* Fe2 Nb3 V3 [R3m, #160], on the lattice of Nb3V3Ru2: revPBE calculated band gap 0.00 eV
* Bi1 I1 Ti1 [P3m1, #156], at 1 GPa: rVV10 volume 28.3 Å³/atom
* In1 O5 Sr2 V1 [Ima2, #46]: r2SCAN meta-GGA net moment 0.22 μB/atom
* Cd1 O1 [P4/nmm, #129]: rVV10 (remark: doubtful) lattice constant c 3.249 Å
* Al2 B2 N3 Sb1 [Pmm2, #25]: PBE+D3 density of states within about 0.2 eV of the Fermi level 0.098 states/eV per atom
* B1 YN: DFT (PBE) volume 14.8 Å³/atom; vs expt.: volume 14.65 Å³/atom (diffraction)
* B1 Ga1 P2 [R3m, #160], +2% biaxial strain in the (0001) plane: r2SCAN meta-GGA calculated band gap 0.95 eV
* Mo3 O12 W1 [Pm, #6], -1.2% uniaxial strain along [100]: DFT (PBEsol) mean electron mass 0.72 m_e
* Br12 Cs4 Ge1 Sn1 [R-3m, #166], +1.12% shear strain between [1-100] and [0001]: HSE06@PBE calculated smallest direct gap 2.017 eV
* MgGa2PbO6 [R-3], at 3 GPa: HSE06 hybrid DFT calculated band gap 3.38 eV
* O8 Ta2 Ti1 Y1 [C2, #5]: DFT (PBE) (remark: without LO-TO splitting) top optical phonon 776 cm-1
* Hf3 O8 Si1 [Cmmm, #65], Pmmn order: r2SCAN meta-GGA volume 11.2 Å³/atom
* Hf1 La1 Na1 O6 Sn1 [I-4, #82], +1.6% uniaxial strain along [110]: r2SCAN meta-GGA (remark: doubtful) mean electron mass 0.85 m_e
* Cd2 Hg1 S2 Se1 [Imm2, #44]: DFT (PBEsol) density 6.019 g/cm³, mean distance to the nearest neighbour 2.550 Å, lattice constant a 4.199 Å, lattice constant b 12.59 Å, lattice constant c 5.934 Å, mean distance from the Hg site to its 4 nearest neighbours 2.598 Å
* antifluorite Na2Se, +2% uniaxial strain along [001], other dimensions held: DFT (PBEsol) energy relative to the unstrained cell 1.341 meV/atom, uniaxial stress, positive in tension 0.901 GPa
* Bi1 Cl6 Cu1 Rb2 [P-3m1, #164]: DFT (PBEsol) (remark: doubtful) hole mass (harmonic mean over directions) 4.259 m_e
* Se3 Sn2 Te1, 2D form, on the lattice of W2Se3Te: DFT (PBEsol) (remark: doubtful) work function 5.13 eV
* CuMnO2 [C2/m]: CHGNet 0.3.0 (machine-learned potential) (remark: not the ground state) volume 12.1 Å³/atom; vs expt.: volume 11.38 Å³/atom (diffraction)
* Mo1 Se8 Ta2 W1 [P3m1, #156], +1.5% uniaxial strain along [11-20], other dimensions held: DFT-LDA density of states within about 0.4 eV of the Fermi level 0.358 states/eV per atom
* MnNiP [P-62m], -1.6% biaxial strain in the (11-20) plane: DFT (PBEsol) lattice constant a 5.736 Å, lattice constant c 3.349 Å, density 7.432 g/cm³, mean distance to the nearest neighbour 2.223 Å, shortest distance from Mn to its first shell of neighbours 2.295 Å, longest distance from Mn to its first shell of neighbours 2.644 Å
* CdHgTe2 [P3m1], at 4 GPa: PW91 (remark: without LO-TO splitting) top optical phonon 163 cm-1
* Cd1 Mg1 S1 Te1 [R3m, #160]: HSE06 hybrid DFT calculated smallest direct gap 1.528 eV
* Ge3 N4 O2 Si1 [P1, #1], +1.6% uniaxial strain along [010], other dimensions held: PBE0@PBE calculated smallest direct gap 5.178 eV
* Ba1 S3 V1 [P63/mmc, #194], on the lattice of BaZrS3: DFT (PBE) net moment 0.20 μB/atom
* WNbS2Se2 [P3m1], +3% biaxial strain in the (0001) plane, other dimensions held: optB88-vdW density of states within about 0.2 eV of the Fermi level 0.511 states/eV per atom
* K2 Mn2 O5 Rb4 [P42/mnm, #136]: PBE+U volume 23.7 Å³/atom
* Co6 Fe5 Ni1 Pt2 [P4mm, #99], -1.5% uniaxial strain along [110]: EAM (force field) energy relative to the unstrained cell 1.639 meV/atom, uniaxial stress, positive in tension -3.025 GPa
* O4 Ta1 V1 [Cmmm, #65], -1.2% uniaxial strain along [001]: DFT (PBE) lattice constant a 6.639 Å, lattice constant b 6.770 Å, lattice constant c 2.999 Å, density 7.290 g/cm³, mean distance to the nearest neighbour 2.001 Å, shortest distance from V to its first shell of neighbours 1.998 Å
* Li2 Na2 Se3 Te1 [P3m1, #156]: HSE06 hybrid DFT calculated smallest direct gap 0.898 eV
* Al1 Ni2 W1 [Fm-3m, #225]: DFT-LDA energy of formation -0.18 eV/atom
* Co1 Mn1 Ni2 [R3m, #160]: DFT (PBEsol) net moment 1.54 μB/atom
* Ga2 S4 Zn1 [R3m, #160]: r²SCAN+D3(BJ) density 4.001 g/cm³, mean distance to the nearest neighbour 2.298 Å, lattice constant a 3.668 Å, lattice constant c 35.59 Å, shortest distance from Ga to another atom 2.247 Å; vs expt.: Ga2 S4 Zn1 (phase not stated): density 3.8 g/cm³ (defect chalcopyrite structure uncertain)